Calculations on TiMo3N2 (Imm2) with r²SCAN (remark: doubtful: it includes the strain energy of another functional's geometry) yield a ΔHf of -0.66 eV per atom.

Calculations on the (010) surface of orthorhombic WTa (Cmmm, orthorhombic) (d_slab = 11.6 Å) with GGA-PBE yield a vacuum work function of 4.78 eV.

With DFT-LDA, we obtain for tetragonal germanium dioxide (GeO2) (I4/mmm, tetragonal) a mass per unit volume of 4.615 g/cm³, a mean nearest-neighbour distance of 1.750 Å, a cell parameter a of 10.02 Å, a lattice parameter c of 2.998 Å and an average distance from Ge to its 4 nearest neighbors of 1.755 Å. When GeO2 (phase not stated) is measured, the density is 4.25 g/cm³.

With GGA-PBEsol, we obtain for a neutral Ge-on-Si antisite in GeSi2O6 (C2) (36-atom cell, from the pure elements) a defect formation enthalpy ΔHf of 3.57 eV.

With GGA-PBE, we obtain for orthorhombic Ir2TiWO8 (Immm, orthorhombic) an average volume per atom of 11.0 A^3/atom.

With r²SCAN, we obtain for substitutional B on the C site (BC) (site 1 of 3) in monoclinic W3Nb3C5 (Cm, monoclinic) (doped with 20% boron) an electronic DOS in a window of about ±0.4 eV centered on the Fermi energy of 0.371 states/eV per atom.

With SevenNet-l3i5 (machine-learned potential), we obtain for orthorhombic Hf2SnSiO8 (Pmmm, orthorhombic) a bulk modulus of 224 GPa.

With DFT-LDA, we obtain for the (110) surface of chalcopyrite AgInS2 (I-42d) (8.4 Å film) a surface energy σ of 0.55 J/m².

With GGA-PBEsol, we obtain for substitutional N on the O site (NO) (site 1 of 3) in orthorhombic tantalum pentoxide (Ta2O5) (Cmmm, orthorhombic) (doped with 20% nitrogen) a cell parameter a of 3.855 Å, a lattice constant b of 13.07 Å, a lattice parameter c of 3.900 Å, an average distance from the impurity site to the 2 nearest atoms of 1.975 Å and a ΔV_atom/V_atom of 1.590 %.

Calculations on substitutional Bi on the Si site (BiSi) (site 2 of 2) in orthorhombic Si3GeO8 (Cmmm, orthorhombic) (1/6 substitution) with GGA-PBE yield a substitutional energy of 7.19 eV.

Calculations on tetragonal PbNa (P4/mmm, tetragonal) with GGA-PBE yield a calculated band-gap energy of 0.00 eV.

With WC, we obtain for a (10-10)-oriented slab of palladium ditelluride (PdTe2) (thickness ~11 Å, Se replacing the outermost Te atoms) a vacuum work function of 5.24 eV.

Calculations on SnGeSi2O8 (Immm) with rSCAN yield a calculated band-gap energy of 3.36 eV.

Calculations on B2 rhodium aluminide (Pm-3m, cubic) with optB86b-vdW yield an electronic DOS in a window of about ±0.2 eV centered on the Fermi energy of 0.291 states/eV per atom and a Fermi-surface average of vF of 5.453 10⁵ m/s.

With GGA-PBE, we obtain for the (100) surface of orthorhombic PbSbO2Cl (Cmcm, orthorhombic) (d_slab = 11.4 Å) a calculated minimum vertical band gap of 1.857 eV.

With GGA-PBE, we obtain for substitutional Te on the Sb site (TeSb) (next to 4 In) in rhombohedral GaInSb2 (R3m, rhombohedral) (doped with 6.25% tellurium) (remark: doubtful) an electronic DOS in a window of about ±0.4 eV centered on the Fermi energy of 0.109 states/eV per atom.

Calculations on the (001) surface of monoclinic CoIrSi2 (P21, monoclinic) (d_slab = 9.2 Å) with GGA-PBE yield a vacuum work function of 4.65 eV.

With GGA-PBEsol, we obtain for neutral antisite Ti on the Hf sublattice (TiHf) in trigonal Ti2HfN3 (P-3m1, trigonal) (cell size N_atoms = 24) an average outward movement of the atoms coordinating the defect site of -0.033 Å and a largest host-atom relaxation distance of 0.040 Å.

With GGA-PBEsol, we obtain for the (110) surface of tetragonal InSc4N5 (I4/mmm, tetragonal) (d_slab = 4.5 Å) a mean nearest-neighbour distance of 2.138 Å, a vertical distance between the film's topmost and bottommost nuclei of 2.396 Å and a minimum distance between any two atoms of 2.106 Å.

Calculations on the (111) surface of L12 Zn3Ti (Pm-3m, cubic) (d_slab = 11.1 Å) with GGA-PBEsol yield an electronic DOS in a window of about ±0.2 eV centered on the Fermi energy of 0.824 states/eV per atom.

Calculations on Ga2Al2SiO8 (Cm) with GGA-PBE yield a cell parameter a of 12.23 Å, a lattice constant b of 2.931 Å, a lattice parameter c of 9.282 Å, a mass per unit volume of 4.312 g/cm³, a mean nearest-neighbour distance of 1.810 Å and a β angle of the conventional unit cell of 126.0 °.

Calculations on an ultrathin sheet of rhombohedral Sb2Se2Te (R-3m, rhombohedral) (1-layer) with r2SCAN+D4 yield a calculated band-gap energy of 1.04 eV.

Calculations on the (010) surface of monoclinic sodium hydroxide (P21/m, monoclinic) (d_slab = 8.4 Å) with r²SCAN yield a surface energy σ of 0.52 J/m².

With GGA-PBE, we obtain for L11 PtCo an average volume per atom of 13.6 A^3/atom. In experiments on PtCo (P4/mmm), the volume is 13.34 Å³/atom (diffraction).